DFT results

| Formula | Space group | Case | Theory | Remark | Result | expt. |
|---|---|---|---|---|---|---|
| Al2GaInO6 | P-6m2 | - | PBEsol | - | atomic volume 11 A^3/atom | - |
| C2NbW | P4/mmm | in the TaNbC2 lattice | PBE | - | average DOS within approximately ±0.2 eV of the Fermi level 0.426 states/eV per atom; mean Fermi velocity ⟨v_F⟩ 7.795 10⁵ m/s | - |
| As2EuPdPt | P4/nmm | (001) biaxial strain, ε = +1.5% | SevenNet-0 (machine-learned potential) | - | atomic volume 20 A^3/atom | - |
| Sb4P3I3 | Pm | - | PBEsol | - | shortest Sb nearest-neighbour distance 2.561 Å; maximum distance from Sb to its first-shell neighbors 3.482 Å | - |
| ilmenite-type zinc metastannate | R-3 | +1% biaxial strain in (10-10), no Poisson relaxation | PBEsol | - | calculated band-gap energy 1.3 eV | unstrained ZnSnO3 (R-3): band gap = 3.7 eV (powder, optical absorption) |
| HfLi8O6 | R-3 | at 9 GPa | PBE0@PBE | - | calculated direct gap E_g,dir 8.541 eV | - |
| O5WZr | I4mm | at 10 GPa | PBEsol | doubtful | lattice parameter c 8.519 Å | - |
| Hg6Sb3As | R-3m | on the lattice of Cd6Sb3As | r²SCAN | - | avg. NN distance r_NN 2.808 Å; average Hg-site bond length (8 nearest neighbors) 3.118 Å | - |
| ordered Ge1.5Si1.5N4 | R-3m | (0001) biaxial strain, ε = +1% | PBE+D3(BJ) | - | hole effective mass (harmonic mean over directions) 0.861 mₑ; energy relative to the unstrained structure 3.661 meV atom⁻¹; mean in-plane normal stress in the tension-positive convention 6.468 GPa | - |
| ordered Mg0.75Zn0.25O | Pm-3m | - | LDA | - | atomic volume 9 A^3/atom | - |
| ordered Sc0.5In0.5N | R-3m | - | PBEsol | without LO-TO splitting | highest optical phonon frequency at Γ 580 1/cm | - |
| PbSrHfSnO6 | P4/mmm | - | PBE | - | atomic volume 14 A^3/atom | - |
| As6AuGa3In2 | P3m1 | - | PET-OMAD-S (machine-learned potential) | - | modulus of rigidity (Hill average) 19.24 GPa; Young's modulus (Voigt–Reuss–Hill average) 52.24 GPa; elastic stiffness c11 93.40 GPa; elastic stiffness c12 42.53 GPa; elastic stiffness c13 43.80 GPa; elastic stiffness c33 105.8 GPa | - |
| tungsten carbide | P63mc | - | SevenNet-l3i5 (machine-learned potential) | - | atomic volume 13 A^3/atom | WC (P-6m2): volume = 10.38 Å³/atom (300 K, diffraction) |
| Ge2PbSi | R3m | ε_[0001] = +1.6%, uniaxial | LAK | - | average DOS within approximately ±0.2 eV of the Fermi level 0.125 states/eV per atom | - |
| HfO8VW2 | P-4m2 | - | WC | - | average DOS within approximately ±0.4 eV of the Fermi level 0.429 states/eV per atom; spin polarization ratio near the Fermi energy 8.19 %; highest spin magnetic moment among all atomic sites 1.268 Bohr magnetons | - |
| CdFeTe2 | P-4m2 | +3% biaxial strain in the (001) plane | PBE | doubtful | average DOS within approximately ±0.4 eV of the Fermi level 0.695 states/eV per atom | - |
| O12Ru2Sr6Zn | C2/m | - | PBEsol | - | shortest Sr nearest-neighbour distance 2.380 Å; maximum distance from Sr to its first-shell neighbors 2.891 Å | - |
| CdMnTe2 | R-3m | - | PBEsol | - | calculated band-gap energy 0.0 eV | CdMnTe2 (alloy, F-43m): band gap = 2.2 eV (293 K, optical absorption edge) |
| lanthanum chromium triantimonide | Pbcm | - | PBE | - | net magnetic moment μ 0.5 Bohr magnetons per atom | saturation moment per atom = 0.32 μB (orthorhombic Pbcm, single crystal, 2 K, magnetometry) |
| Eu4Ir7Rh3B4 | R-3m | - | PBE+U | - | highest spin magnetic moment among all atomic sites 6.680 Bohr magnetons | - |
| paraelectric lithium niobate | - | (0001) biaxial strain, ε = -1.5% | WC | - | energy relative to the unstrained structure 4.282 meV atom⁻¹; mean in-plane normal stress in the tension-positive convention -4.323 GPa | - |
| cubic spinel zinc indate | - | +2% strain along [110], no Poisson relaxation | PBEsol | - | m_e* 0.17 mₑ | - |
| ordered Ba0.5Ca0.5Si2 | C2221 | (010) biaxial strain, ε = +1.5% | SevenNet-0 (machine-learned potential) | - | energy relative to the unstrained structure 2.347 meV atom⁻¹; mean in-plane normal stress in the tension-positive convention 1.046 GPa | - |